Computed values

[SOGGA] B3Al5As3Bi5 (No. 160) (remark: doubtful: it includes the strain energy of another functional's geometry): formation energy per atom = 0.39 eV per atom
[DFT (PBEsol)] SnHfSc (No. 129): formation energy per atom = -0.55 eV per atom
[r2SCAN meta-GGA] SnZnCu2S4 (No. 40): formation energy per atom = -0.49 eV per atom; vs experiment: SnZnCu2S4 (I-4): formation enthalpy -468 kJ/mol (at 298 K, by reaction calorimetry from simple sulphides)
[r2SCAN meta-GGA] Ga2Y6CN (No. 123): formation energy per atom = -0.92 eV per atom
[DFT-LDA] Ta5AgIn4 (P4/mmm) (remark: doubtful: it includes the strain energy of another functional's geometry): formation energy per atom = 0.23 eV per atom
[rMS-RPBEl] ZnRu3 (No. 44) (remark: doubtful: it includes the strain energy of another functional's geometry): formation energy per atom = 0.15 eV per atom
[DFT (PBEsol)] SrCaAg4Ge2S8 (P222): formation energy per atom = -0.74 eV per atom
[SevenNet-l3i5 (machine-learned potential)] Cs2PdHg2Cl8 (C2/m): formation energy per atom = -1.10 eV per atom
[HSE06 hybrid DFT] Mg2Zn2S3Te (R3m): formation energy per atom = -1.03 eV per atom
[DFT-LDA] HfCr4Se8 (No. 164) (remark: doubtful: it includes the strain energy of another functional's geometry): formation energy per atom = -0.55 eV per atom
[DFT-LDA] Y4SiPTe2 (No. 74): formation energy per atom = -1.39 eV per atom
[DFT-LDA] Ga2Al4NiY (No. 166) (remark: doubtful: it includes the strain energy of another functional's geometry): formation energy per atom = -0.39 eV per atom